Simulation summary

## monoclinic CdPTe$_3$ (C2/m), +3.6% biaxial strain in the (001) plane, other dimensions held
PBE+D3(BJ) results
mean distance to the nearest neighbour: 2.546 Å
shortest distance from Cd to its first shell of neighbours: 3.045 Å
longest distance from Cd to its first shell of neighbours: 3.077 Å

## MnGa2O4 (Fd-3m)
MACE-MPA-0 (machine-learned potential) results
shear modulus (Hill average): 56.51 GPa
Young's modulus (Hill average): 151.7 GPa
Poisson's ratio (Hill average): 0.343
longitudinal speed of sound in a polycrystal: 6.604 km/s
transverse speed of sound in a polycrystal: 3.232 km/s
elastic Debye temperature: 481.2 K

## rhombohedral ZrAgTeSe (R3m), at 8 GPa
GGA-PBEsol results
volume: 20.8 Å³/atom

## rhombohedral ordered Cd$_{0.5}$Zn$_{0.5}$O (R3m)
GGA-PBEsol results
lattice constant a: 3.354 Å
lattice constant c: 16.96 Å
density: 6.322 g/cm³
mean distance to the nearest neighbour: 2.013 Å

## tetragonal La$_3$Si$_2$ (P4/mbm), -1.5% biaxial strain in the (110) plane
SevenNet-0 (machine-learned potential) results
volume: 27.6 Å³/atom

## orthorhombic Gd$_2$VC$_4$ (Ibam)
PBE+U results
lattice constant a: 7.898 Å
lattice constant b: 9.633 Å
lattice constant c: 5.174 Å

## β-MnB, spins alternating (010) planes
GGA-PBEsol results
density of states within about 0.2 eV of the Fermi level: 0.982 states/eV per atom
largest spin moment on one atom: 1.281 μB

## rhombohedral ordered Cs$_{0.5}$Rb$_{0.5}$Br (R$\bar{3}$m)
GGA-PBE results
volume: 46.8 Å³/atom

## rhombohedral Ga$_2$AlN$_3$ (R3)
GGA-PBE results
computed smallest direct gap: 2.412 eV
experiment: Ga2AlN3 (alloy, P63mc): band gap = 4.09 eV (film, photoluminescence peak)

## monoclinic ordered In$_{0.2}$Ga$_{0.4}$Al$_{0.4}$As (Cm), +2% uniaxial strain along [010]
DFT-LDA results
hole mass (harmonic mean over directions): 0.066 m_e

## GeTiO4 (P-4m2)
GGA-PBEsol results
remark: without LO-TO splitting
top optical phonon: 727 cm-1

## orthorhombic PbTiO$_2$Se (Pmm2)
SevenNet-l3i5 (machine-learned potential) results
lowest optical phonon at the zone centre (negative if imaginary): -87.69 cm⁻¹